Computed values

As4Se2S3 (C2/c) | r2SCAN+D3(BJ) | lattice constant a 9.988 Å | unit-cell parameter b 11.15 Å | length of lattice vector c 8.751 Å | crystallographic density Dx 3.997 g/cm³ | mean nearest-neighbor separation 2.296 Å | ∠(a, c) of the conventional cell 109.2 degrees
CaCoSb2 (P4/nmm), at 6 GPa | r2SCAN meta-GGA | lattice constant a 4.227 Å | length of lattice vector c 9.546 Å | crystallographic density Dx 6.669 g/cm³ | mean nearest-neighbor separation 2.773 Å
V2MoGe2 (P4/mbm), -1% biaxial strain in the (110) plane | r2SCAN meta-GGA | lattice constant a 6.583 Å | length of lattice vector c 3.274 Å | crystallographic density Dx 8.034 g/cm³ | mean nearest-neighbor separation 2.493 Å | minimum first-shell distance around Mo 2.546 Å | distance from molybdenum to the furthest atom in its first coordination sphere 2.575 Å
AlH3 (R-3c), at 10 GPa | GGA-PBEsol | lattice constant a 4.047 Å | length of lattice vector c 11.34 Å | crystallographic density Dx 1.858 g/cm³ | mean nearest-neighbor separation 1.689 Å | minimum first-shell distance around H 1.689 Å | distance from hydrogen to the furthest atom in its first coordination sphere 1.689 Å; vs lab value: AlH3 (R-3c) at ambient pressure: a = 4.449, c = 11.804 Å (powder), density = 1.48 g/cm³
Mg2CdZnTe4 (Cm), -1.5% strain applied along the [001] axis | HSE06 hybrid DFT | lattice constant a 16.77 Å | unit-cell parameter b 4.551 Å | length of lattice vector c 7.725 Å | crystallographic density Dx 4.676 g/cm³ | mean nearest-neighbor separation 2.732 Å | minimum first-shell distance around Te 2.673 Å
Nb6Mo5Al (Immm) | r2SCAN meta-GGA | lattice constant a 4.533 Å | unit-cell parameter b 6.475 Å | length of lattice vector c 13.67 Å | crystallographic density Dx 8.805 g/cm³ | mean nearest-neighbor separation 2.764 Å
In9SnBi2 (P4/mmm), (001) biaxial strain, ε = -1% | r2SCAN meta-GGA | lattice constant a 4.542 Å | length of lattice vector c 16.49 Å | crystallographic density Dx 7.664 g/cm³ | mean nearest-neighbor separation 3.236 Å | minimum first-shell distance around Sn 3.212 Å | distance from tin to the furthest atom in its first coordination sphere 3.434 Å
Rh3Zn (Imm2), (100) biaxial strain, ε = -1.5% | r2SCAN meta-GGA | lattice constant a 2.756 Å | unit-cell parameter b 8.492 Å | length of lattice vector c 4.593 Å | crystallographic density Dx 11.56 g/cm³ | mean nearest-neighbor separation 2.606 Å | minimum first-shell distance around Zn 2.607 Å